Simulation summary

* TiSnS4 [I-4], on the lattice of ZrSnS4: DFT-PBE (remark: doubtful: it relaxed to a cell whose proportions differ from the given one's by over 8%) mean electron mass 0.64 electron masses
* GaAl3N4 [P3m1]: mBJ calculated smallest direct gap 4.393 eV [experiment: Al0.75Ga0.25N (alloy, wurtzite, P63mc): band gap 5.25 eV (film, 300 K, deep-UV photoluminescence)]
* AgMo3 [Cmmm]: DFT-r2SCAN (remark: without LO-TO splitting) top optical phonon 251 cm⁻¹
* B3 BeTe, +2% [111] uniaxial strain: DFT-HSE06 calculated smallest direct gap 4.154 eV [experiment: unstrained BeTe (F-43m): smallest direct gap 4.1 eV (298 K)]
* rutile F2Mg, at 6 gigapascals: DFT-PBEsol calculated smallest direct gap 7.243 eV [experiment: F2Mg (P42/mnm) at ambient pressure: band gap 12.0 eV]
* CHfZr [R3m]: PET-OMAD-S (machine-learned potential) volume 16.5 Å³ per atom
* LuO8P2Sc [I-4m2]: AM05 mean electron mass 2.80 electron masses
* fluorite-type H2Lu [Fm-3m]: DFT-r2SCAN density of states within about 0.2 eV of the Fermi level 0.181 states/eV per atom, mean Fermi velocity 7.695 10⁵ m/s, Drude plasma energy (mean over directions) 5.276 eV, resistivity times mean free path, ρλ (mean over directions) 13.89 10⁻¹⁶ Ω m²
* HI3K4 [Pm-3m]: DFT-PBEsol (remark: doubtful) hole mass (harmonic mean over directions) 4.907 m_e
* zincite (OZn), at 8 gigapascals: DFT-PBEsol mean electron mass 0.15 electron masses [experiment: OZn (hexagonal, P63mc) at ambient pressure: electron mass 0.27 m_e (300 K)]
* delta′-NNb, under biaxial strain of +2.4% in the (0001) plane: PET-MAD-S 1.6 (machine-learned potential) energy relative to the unstrained cell 23.60 meV/atom, mean in-plane stress, positive in tension 14.21 GPa
* tetragonal AgInS2: DFT-r2SCAN volume 24.6 Å³ per atom [experiment: volume 24.16 Å³/atom (diffraction)]